| Crystal | Space group | Theory | Remark | Result | measured |
|---|---|---|---|---|---|
| KTaS2 | P63/mmc | DFT-r2SCAN | - | mass density 5.93 g/cc; E_compound − E_competing phases 40 meV per atom; cohesion energy 5.01 eV/atom | - |
| CsAl₂I₇ | I4₁ | DFT-PBE | - | net magnetic moment μ 0.00 Bohr magnetons per atom | - |
| CaMn₂Sb₂ | P4₂mc | r2SCANh | - | calculated minimum direct energy gap 1.10 eV; mass density 4.86 g/cc | - |
| RbCoCl₃ | Pm3̄m | DFT-HSE06 | - | maximum local magnetic moment 2.71 μ_B; saturation magnetisation μ_0M_s 0.00 T; energy change from FM to the most stable non-FM ordering -28 meV per magnetic atom | RbCoCl3 (P63/mmc): ordered moment = 3.19 μB (for Co, give or take 0.14, the moment's component along c, at 1.5 K, by neutron diffraction, on a powder) |
| Y3Ni2RuGa3 | P-62m | DFT-r2SCAN | - | net magnetic moment μ 0.00 Bohr magnetons per atom | - |
| HgGa₂Te₄ | Cmce | r2SCAN+rVV10 | - | ΔH_f -0.30 eV/atom | - |
| KCuF₅ | P1̄ | DFT-r2SCAN | - | maximum local magnetic moment 0.50 μ_B; saturation magnetisation μ_0M_s 0.00 T; energy change from FM to the most stable non-FM ordering -8 meV per magnetic atom | - |
| CsVF3 | P63/mmc | r2SCAN+U | - | ΔH_f -3.02 eV/atom | - |
| Sr₂FeRuO₆ | P1̄ | r2SCAN+U | - | mass density 5.89 g/cc; E_compound − E_competing phases -60 meV per atom | - |
| La₃Sb | Pm3̄m | DFT-r2SCAN | - | net magnetic moment μ 0.00 Bohr magnetons per atom | - |
| 1T-VCl₂ | P3̄m1 | constrained RPA (on PBEsol's bands without spin) | - | cRPA Hund's coupling J for the frontier d bands 0.41 eV; interionic electron-transfer cost normalised to the hopping-induced spread of the orbitals 2.70; U_cRPA/W for the frontier d states 2.53; cRPA Hubbard U for the frontier d bands 3.5 eV | - |
| half-Heusler LiMgSb | - | r2SCANh | - | calculated minimum direct energy gap 2.85 eV; calculated SOC-corrected band gap 1.70 eV; mass density 3.50 g/cc; E_compound − E_competing phases -85 meV per atom | - |
| Sr₂PtN₂ | I4/mmm | DFT-r2SCAN | - | net magnetic moment μ 0.00 Bohr magnetons per atom | - |
| NaTmMg₂Pb₄ | I4/mmm | DFT-r2SCAN | - | volume per atom 26.1 Å³ per atom | - |
| ZrS₄ | P4/nbm | HSEsol | - | calculated energy gap 1.18 eV | - |
| B1 HoS | - | r2SCAN+rVV10 | 4f moments left out | net magnetic moment μ 0.00 Bohr magnetons per atom | - |